{"formula": "AlAsSiS", "sg": "P3m1", "case": "-0.5% biaxial strain in the (0001) plane", "xc": "HSE06+D3", "calculated E_g^dir [eV]": 2.886, "directionally averaged hole effective mass (harmonic mean) [m_0]": 0.551, "median optical transition energy [eV]": 5.888, "strain-induced change in total energy [meV per atom]": 0.565, "direction-averaged in-plane stress σ_ip (positive for tension) [GPa]": -0.756}
{"formula": "NaLiSc2S4", "sg": "P3m1", "case": "-3% biaxial strain in the (0001) plane", "xc": "MS2", "calculated E_g^dir [eV]": 2.714}
{"formula": "Ga2 N5 Sc3", "sg": "I4/mmm, No. 139", "case": "using the Ga2Al3N5 cell parameters", "xc": "HSE06 hybrid DFT", "calculated E_g^dir [eV]": 0.965}
{"formula": "Pb2ScBiO6", "sg": "Fm-3m", "xc": "HSEsol", "calculated E_g^dir [eV]": 3.571}
{"formula": "Cl2 I2 Mg1 Tl2", "sg": "I4/mmm, No. 139", "case": "under an applied pressure of 1.5 GPa", "xc": "HSE06 hybrid DFT", "calculated E_g^dir [eV]": 3.841, "isotropic shear modulus μ (Hill approximation) [GPa]": 11.63, "Hill-averaged Young's modulus [GPa]": 30.75, "single-crystal elastic constant C11 [GPa]": 52.43, "single-crystal elastic constant C12 [GPa]": 23.73, "single-crystal elastic constant C13 [GPa]": 15.00}
{"formula": "C8H7NS2", "sg": "P21, No. 4", "xc": "HSE06+D3", "calculated E_g^dir [eV]": 2.413}
{"formula": "Mg2 O8 Sb2 Sr1", "sg": "R-3, No. 148", "xc": "DFT (PBEsol)", "calculated E_g^dir [eV]": 1.902}
{"formula": "Al1 Cs1 Se2", "sg": "C2/c, No. 15", "xc": "DD-r2SCANH", "calculated E_g^dir [eV]": 4.822}
{"formula": "Br4 Hg1 Na2", "sg": "Cmmm, No. 65", "xc": "r2SCAN+D3(BJ)", "calculated E_g^dir [eV]": 2.428}
{"formula": "La4 O7 Pd1", "sg": "C2/m, No. 12", "xc": "r2SCAN0", "calculated E_g^dir [eV]": 3.545}
{"formula": "YAB (YAl3B4O12)", "sg": "R32", "case": "at 16 GPa", "xc": "HSE12s", "calculated E_g^dir [eV]": 8.008, "lab value": "YAl3B4O12 (R32) at ambient pressure: optical gap 7.29 eV (vacuum-ultraviolet transmission cutoff)"}
{"formula": "CH7P7O4", "sg": "Pc, No. 7", "case": "(100) plane strained biaxially by +2%, remaining dimensions unchanged", "xc": "HISS", "calculated E_g^dir [eV]": 2.500, "directionally averaged hole effective mass (harmonic mean) [m_0]": 1.563}
{"formula": "Au3 O6 Sc1", "sg": "P-1, No. 2", "xc": "SCAN+rVV10", "calculated E_g^dir [eV]": 1.546}
{"formula": "Ga2 Te5", "sg": "Cmc21, No. 36", "case": "under uniaxial strain of +1.6% in the [100] direction", "xc": "evGW@r2SCAN", "calculated E_g^dir [eV]": 1.538, "lab value": "Ga2 Te5 (I4/m): smallest direct gap 1.36 eV (film, optical absorption corrected for scattering)"}
{"formula": "Pb2ZnF6", "sg": "I4/mmm", "case": "on the lattice of Ba2ZnF6", "xc": "HSE06 hybrid DFT", "calculated E_g^dir [eV]": 5.826, "median optical transition energy [eV]": 9.479}
{"formula": "Rb2SiAsP", "sg": "Ima2", "xc": "LAK", "calculated E_g^dir [eV]": 2.092}